Calculated properties

## monoclinic intermetallic TaNbOs6Ir2 in C2, No. 5
r2SCAN results
atomic volume: 14.7 Å3/atom

## hexagonal intermetallic InAlSn in P6_3/mmc, No. 194
r2SCAN results
net magnetization: 0.00 μB/atom

## hexagonal ZnSiO2 in P-6m2, No. 187
r2SCAN results
net magnetization: 0.00 μB/atom

## LaHfSbO5 in Pca21
r²SCAN+rVV10 results
ρ: 7.33 g/cm^3
decomposition energy (negative if stable): 97 meV/atom
crystal binding energy relative to isolated atoms: 6.54 eV atom⁻¹

## monoclinic SrCaSi2F12 in P2, No. 3
r2SCAN results
atomic volume: 11.8 Å3/atom

## BaCO3 in P-6c2
r2SCAN results
ρ: 3.56 g/cm^3
decomposition energy (negative if stable): 158 meV/atom
crystal binding energy relative to isolated atoms: 5.93 eV atom⁻¹
observed: BaCO3 (witherite, Pnma): density 4.2865 g/cm³

## orthorhombic strontium nickel oxide Sr15Ni5O24 in Pmmm, No. 47
r2SCAN results
formation energy from the elements: -2.41 eV atom⁻¹

## tetragonal intermetallic CrIr2Ag in P4/mmm, No. 123
r2SCAN results
ρ: 15.52 g/cm^3
decomposition energy (negative if stable): 42 meV/atom
total DOS at the Fermi energy: 0.71 per eV per atom

## tetragonal scandium manganese cobalt silicide ScMnCoSi2 in P4/nmm, No. 129
r2SCAN results
modulus of rigidity: 92 GPa
Young modulus: 229 GPa

## tetragonal LaCuSiTe4 in P4/nbm, No. 125
r²SCAN+rVV10 results
ρ: 5.83 g/cm^3
decomposition energy (negative if stable): 60 meV/atom
crystal binding energy relative to isolated atoms: 4.02 eV atom⁻¹

## AlPO4 in I41/a, no spin
r2SCAN results
atomic volume: 11.1 Å3/atom
observed: AlPO4 (P3221): volume 12.88 Å³/atom (298 K, diffraction)

## rhombohedral AlMoO3(PO4) in R3, No. 146
r²SCAN+rVV10 results
ρ: 3.04 g/cm^3
decomposition energy (negative if stable): 51 meV/atom
crystal binding energy relative to isolated atoms: 5.84 eV atom⁻¹

## HfTaCo2 in Fm-3m, (211) surface
r2SCAN results
WF: 3.74 eV

## monoclinic Ag2TaXeF11 in C2/c, No. 15
r²SCAN+rVV10 results
net magnetization: 0.00 μB/atom

## monoclinic iridium tungsten oxide Ir2WO7 in P2_1/c, No. 14
r²SCAN+rVV10 results
ρ: 10.37 g/cm^3
decomposition energy (negative if stable): 74 meV/atom
crystal binding energy relative to isolated atoms: 5.80 eV atom⁻¹
total DOS at the Fermi energy: 0.32 per eV per atom

## orthorhombic cobalt aluminum chromium oxide CoAlCrO4 in Imma, No. 74
r²SCAN+U results
bulk elastic modulus: 204 GPa

## orthorhombic lithium chromium gallium carbide LiCr4GaC2 in Pmma, No. 51, (100) surface plane
r2SCAN results
surface formation energy: 1.53 J/m^2

## BiOsO4 in Cmcm
HSE06 results
atomic volume: 13.1 Å3/atom

## NiAs2O4 in P42/mbc
r²SCAN+U results
modulus of rigidity: 30 GPa
Young modulus: 80 GPa

## orthorhombic lanthanum cobalt antimonide La2CoSb3 in Pnma, No. 62
r²SCAN+rVV10 results
formation energy from the elements: -0.89 eV atom⁻¹

## Ac5Ge8 in C2/c
HSE06 results
formation energy from the elements: -0.78 eV atom⁻¹

## W3Se5S5 in P21
r²SCAN+rVV10 results
net magnetization: 0.00 μB/atom

## orthorhombic intermetallic Y3Cu4 in Immm, No. 71
MS2 results
net magnetization: 0.00 μB/atom

## MgTi3O4 in Fm-3m
r²SCAN+U results
ρ: 3.74 g/cm^3
decomposition energy (negative if stable): 159 meV/atom

## triclinic C5H4 in P1, No. 1
HSE06 results
calculated energy band gap: 0.99 eV

## cubic VSCl in F-43m, No. 216, (100) surface plane
r²SCAN+rVV10 results
ionization potential: 5.49 eV

## TiAs in P63/mmc
the RPA on formation and cohesion (on r²SCAN's orbitals) results
remark: from hcp Ti
E_f (RPA): -0.95 eV atom⁻¹

## monoclinic yttrium cobalt hafnium nitride YCoHfN3 in C2/m, No. 12
r2SCAN results
formation energy from the elements: -1.35 eV atom⁻¹

## triclinic Cs3CdO2(NO3) in P-1, No. 2
r2SCAN results
atomic volume: 22.9 Å3/atom

## monoclinic copper magnesium cobalt oxide CuMgCoO3 in P2_1/c, No. 14
r²SCAN+U results
formation energy from the elements: -1.66 eV atom⁻¹

## hexagonal CdTe (cadmium(II) telluride) in P6_422, No. 181
r²SCAN+rVV10 results
net magnetization: 0.00 μB/atom

## tetragonal ruthenium iridium oxide Ru2IrO7 in P4_2/mmc, No. 131
r²SCAN+rVV10 results
formation energy from the elements: -0.77 eV atom⁻¹